wolframite-type WNiO4, no spin by r2SCAN meta-GGA → energy relative to the ferromagnetic start 1341 meV per Ni atom
In5GaSb6 (Pm), +2.4% uniaxial strain along [010] by PET-OMAD-S (machine-learned potential) → volume 33.9 Å³ per atom
monoclinic NbTaO5 (Pm, #6), at 6 GPa by r2SCAN meta-GGA → calculated smallest direct gap 3.199 eV
HgZnSTe (P-4m2) by Stillinger-Weber (force field) → bulk modulus 67 GPa
rhombohedral InSbSe2Te (R3m, #160) by PBE+D3(BJ) → shear modulus (Hill average) 13.84 GPa, Young's modulus (Hill average) 36.85 GPa, elastic constant C11 74.25 GPa, elastic constant C12 34.44 GPa, elastic constant C13 23.40 GPa, elastic constant C33 39.21 GPa
hexagonal LiCl (P63/mmc, #194) by WC → volume 17.3 Å³ per atom [observed: LiCl (Fm-3m): volume 17.00 Å³/atom (diffraction)]
orthorhombic MoW2NbS8 (Pmm2, #25), +2% biaxial strain in the (010) plane by DFT-LDA → volume 17.7 Å³ per atom
LaInNi2O6 (R3) by r2SCAN meta-GGA (remark: doubtful: it includes the strain energy of another functional's geometry) → formation energy -1.93 eV per atom
monoclinic SiGe (P21/m, #11), -1% biaxial strain in the (001) plane by DFT (PBE) → mean electron effective mass 0.27 electron masses
CoVTe4 (P-6m2) by rev-vdW-DF2 → formation energy -0.19 eV per atom
rock-salt MnTe (Fm-3m) by DFT (PBE) (remark: not the ground state) → net magnetic moment 2.25 μB per atom
RuCoIrSi6 (I4mm) by MACE-MPA-0 (machine-learned potential) (remark: without LO-TO splitting) → highest zone-center phonon frequency 345 cm⁻¹
Cu2PbO2 (C2/c) by DFT (PBEsol) → volume 14.6 Å³ per atom [observed: volume 15.08 Å³/atom (diffraction)]
GeSi2O6 (C222), -0.8% biaxial strain in the (001) plane by r2SCAN meta-GGA → volume 14.4 Å³ per atom
rhombohedral Mn2PBr (R3m, #160), at 2 GPa by r2SCAN meta-GGA (remark: not the ground state) → net magnetic moment 1.98 μB per atom
orthorhombic Cu5AgNiPt (Pmm2, #25) by SevenNet-0 (machine-learned potential) → lowest optical phonon at the zone centre (negative if imaginary) 81.38 cm⁻¹